DFT results

Q: What does r²SCAN+D4 give for CdZnTe2 (R3m)?
A: The mean atomic volume is 31.4 Å^3/atom.

Q: What does PBE+D3(BJ) give for SnGe3Si2N8 (Pm) (+1% biaxial strain in the (001) plane)?
A: The conduction-band effective mass is 0.30 mₑ.

Q: What does DFT (PBEsol) give for La4AgAlSn2 (C2/m)?
A: The density of states within about 0.2 eV of the Fermi energy is 0.701 states/eV per atom.

Task: estimate the DFT (PBE) result for Sb2GaP2As (Imm2) (on the lattice of In2GaP2As).
Answer: density of states within about 0.2 eV of the Fermi energy 0.553 states/eV per atom

Task: estimate the DFT-LDA result for K3NaCr2O8 (P-3m1).
Answer: calculated band gap 2.98 eV

Q: What does DFT (PBE) give for InAl3O6 (Cm)?
A: The mean atomic volume is 10.9 Å^3/atom.

Q: What does revPBE give for CdZnO2 (P3m1) (at 10 GPa)?
A: The calculated band gap is 0.00 eV.

Q: What does GW (G0W0 from PBE) give for RbAu3Se2 (P-3m1)?
A: The calculated band gap is 2.36 eV.

Q: What does HSEsol give for a 2D form of SnGeSe2?
A: The calculated band gap is 1.47 eV.

Task: estimate the PBE+D3(BJ) result for 4H-ZnS (P63mc) (remark: doubtful: it includes the strain energy of another functional's geometry).
Answer: ΔHf -0.87 eV atom⁻¹
Experimentally, ZnS (phase not stated) has a formation enthalpy of -48.5 kcal/mol (298 K).

Q: What does PET-MAD-S 1.6 (machine-learned potential) give for In4NP2As (R3m)?
A: The bulk elastic modulus is 71 GPa.

Q: What does SevenNet-0 (machine-learned potential) give for Ti3Cu2Al (Pmmn) (+2.4% uniaxial strain along [010])?
A: The mean atomic volume is 15.1 Å^3/atom.

Q: What does rSCAN give for Ge4As2BrI (Cm) (remark: doubtful)?
A: The density of states within about 0.2 eV of the Fermi energy is 0.030 states/eV per atom.

Q: What does DFT (PBEsol) give for CdCePd (P-62m)?
A: The cell parameter a is 7.548 Å, the lattice parameter c is 3.968 Å, the density is 9.133 g/cm3 and the mean nearest-neighbor separation is 2.869 Å.
Experiment gives CdCePd (P-62m) a = 7.681 Å.

Task: estimate the optB88-vdW result for HfTiVN3 (P-3m1) (on the lattice of HfTiNbN3).
Answer: density of states within about 0.4 eV of the Fermi energy 0.599 states/eV per atom

Task: estimate the PET-MAD-S 1.6 (machine-learned potential) result for Na2AuAlCl6 (P4/mmm).
Answer: lowest zone-center optical phonon frequency (negative if imaginary) -169.9 cm⁻¹

Q: What does DFT (PBEsol) give for MgTiO3 (R-3) (on the lattice of MgSiO3)?
A: The single-crystal elastic constant C33 is 410.7 GPa and the single-crystal elastic constant C44 is 121.3 GPa.

Task: estimate the DFT (PBEsol) result for TiNbAlC (P-3m1) (P-3m1 order with 17% unlike pairs).
Answer: density of states within about 0.4 eV of the Fermi energy 0.360 states/eV per atom and relative energy taking the P-3m1 atomic ordering with 0% unlike-species pairs as zero -7.503 meV atom⁻¹

Task: estimate the DFT (PBEsol) result for Mo2WO9 (P-3m1).
Answer: cell parameter a 5.363 Å, lattice parameter c 6.566 Å, density 5.276 g/cm3, mean nearest-neighbor separation 1.895 Å, shortest center-to-vertex distance in the W coordination polyhedron 1.900 Å and d_max from W to its first coordination shell 1.900 Å

Q: What does r2SCAN meta-GGA give for NiFeO3 (R32)?
A: The density of states within about 0.2 eV of the Fermi energy is 0.557 states/eV per atom and the maximum site-projected spin moment is 3.343 Bohr magnetons.

Q: What does DFT (PBEsol) give for Ga2AlP3 (I-4m2)?
A: The cell parameter a is 3.855 Å, the lattice parameter c is 16.33 Å, the density is 3.548 g/cm3 and the mean nearest-neighbor separation is 2.359 Å.

Task: estimate the DFT (PBEsol) result for Ba2TiMoO6 (P4/mmm) (-1.2% uniaxial strain along [110]).
Answer: average lateral strain 0.323 %

Q: What does r2SCAN meta-GGA give for Ni2BiPO6 (Cmcm)?
A: The maximum site-projected spin moment is 1.690 Bohr magnetons.

Task: estimate the DFT (PBEsol) result for L12 Ni3Ge (on the lattice of Ni3Si).
Answer: mean nearest-neighbor separation 2.448 Å and average Ge-site bond length (12 nearest neighbors) 2.448 Å